Task: estimate the PET-OMAD-S (machine-learned potential) result for LiCd2Al2 [P4/nmm].
Answer: elastic tensor component C11 34.12 GPa, elastic tensor component C12 64.61 GPa, elastic tensor component C13 37.22 GPa, elastic tensor component C33 111.5 GPa and elastic tensor component C44 16.88 GPa

Q: What does HSE03 give for VAsBr [Cmmm, no. 65] (at 1 GPa)?
A: The largest atomic spin magnetic moment is 2.099 Bohr magnetons.

Task: estimate the r2SCAN result for BiCoS3 [P4mm].
Answer: calculated VBM–CBM gap 0.0 eV

Q: What does PBEsol give for TiO2 [P3221, no. 154] (biaxially strained by +0.8% in the (0001) plane)?
A: The lattice strain perpendicular to the (0001) planes is -1.061 %.

Q: What does PBEsol give for SiGe [R3m, no. 160] (biaxially strained by +2.4% in the (0001) plane)?
A: The lattice strain perpendicular to the (0001) planes is -0.963 %.

Q: What does PET-OMAD-S (machine-learned potential) give for LiNaC2 [Imm2, no. 44] (biaxially strained by +2% in the (010) plane)?
A: The energy difference ΔE with respect to the unstrained lattice is 1.725 meV/atom and the average in-plane stress (tensile positive) is 0.912 GPa.

Q: What does GFN1-xTB (tight binding) give for Ag3Cl2Br [Immm, no. 71]?
A: The isotropic aggregate VS is 1.139 km/s and the θD^el is 135.9 K.

Q: What does PBE give for Zn3HgS3Se [P3m1, no. 156]?
A: The Voigt–Reuss–Hill shear modulus is 24.83 GPa, the E_Hill is 65.41 GPa, the elastic tensor component C11 is 91.64 GPa, the elastic tensor component C12 is 43.09 GPa, the elastic tensor component C13 is 37.46 GPa and the elastic tensor component C33 is 119.7 GPa.

Q: What does r2SCAN give for Zn6WTi [P4/mmm, no. 123]?
A: The calculated VBM–CBM gap is 0.0 eV.

Task: estimate the MACE-MPA-0 (machine-learned potential) result for AlIn3O6 [R3, no. 146] (biaxially strained by -1.2% in the (0001) plane).
Answer: softest optical mode frequency at q = 0 (negative if unstable) 129.5 cm^-1

Task: estimate the HSE06@PBE result for Al2CdSiO6 [P-3m1, no. 164].
Answer: calculated VBM–CBM gap 2.1 eV

Q: What does SevenNet-0 (machine-learned potential) give for Ni6FeCu [Cmmm, no. 65]?
A: The Voigt–Reuss–Hill shear modulus is 51.54 GPa and the E_Hill is 141.1 GPa.

Q: What does LDA give for a 2D form of MoVSeTe3?
A: The net spin moment is 0.0 μB/atom.

Task: estimate the PET-OMat-S (machine-learned potential) result for Zr2SrBaO6 [P4/mmm, no. 123].
Answer: volume per atom 15 Å^3/atom

Task: estimate the PBE+D3(BJ) result for Al2PBr [R3m, no. 160].
Answer: mh* (harmonic average over directions) 0.421 m_0, Voigt–Reuss–Hill shear modulus 12.13 GPa, E_Hill 31.54 GPa, elastic tensor component C11 63.72 GPa and elastic tensor component C12 23.96 GPa

Q: What does rSCAN give for VMoCo2P4 [P-6m2, no. 187] (uniaxial strain ∥ [0001]: +1.5%)?
A: The N(E) within ~0.2 eV of EF is 0.401 states/eV per atom.

Task: estimate the PET-OMat-S (machine-learned potential) result for GaNi2LaSi [I4mm, no. 107] (remark: without LO-TO splitting).
Answer: highest Γ-point phonon frequency 336 cm^-1

Task: estimate the PBE result for Sn2GeSiO8 [Pmmm, no. 47] (uniaxial strain ∥ [100]: +1.6%).
Answer: longest Si–neighbour distance in the first coordination sphere 1.940 Å and mean lateral strain ε_lat -0.587 %

Q: What does PBEsol give for MnP-type PdSi?
A: The cell parameter a is 5.551 Å, the lattice parameter b is 3.456 Å, the length of lattice vector c is 6.084 Å, the volumetric mass density is 7.653 g cm⁻³, the ⟨dNN⟩ is 2.432 Å and the shortest Pd–X distance (X in the first shell) is 2.432 Å.
As measured, it has a = 5.65, b = 3.4, c = 6.15 Å (powder, X-ray diffraction, on the paper's own axes) and a density of 7.69 g/cm³.

Q: What does PBEsol give for cubic perovskite RuSrO3 (remark: doubtful)?
A: The net spin moment is 0.3 μB/atom.
In the lab, RuSrO3 (GdFeO3-type orthorhombic perovskite, Pnma) shows a saturation moment per atom of 0.32 μB (approximate).

Q: What does LDA give for Zr6HfCN6 [Cm, no. 8] (biaxially strained by +1.5% in the (100) plane)?
A: The cell parameter a is 10.07 Å, the lattice parameter b is 4.601 Å, the length of lattice vector c is 7.288 Å, the volumetric mass density is 8.159 g cm⁻³, the ⟨dNN⟩ is 2.251 Å and the shortest Hf–X distance (X in the first shell) is 2.222 Å.

Q: What does EAM (force field) give for 4H hexagonal Ag (uniaxial strain ∥ [1-100]: +1.5%)?
A: The softest optical mode frequency at q = 0 (negative if unstable) is 49.05 cm^-1.

Task: estimate the PBE result for Zr2HfCN2 [I4mm, no. 107].
Answer: volume per atom 12 Å^3/atom

Q: What does PBE give for W3NbC4 [Imm2, no. 44] (biaxially strained by -3% in the (100) plane)?
A: The cell parameter a is 3.015 Å, the lattice parameter b is 11.09 Å, the length of lattice vector c is 4.968 Å, the volumetric mass density is 13.85 g cm⁻³, the ⟨dNN⟩ is 2.163 Å and the shortest C–X distance (X in the first shell) is 2.139 Å.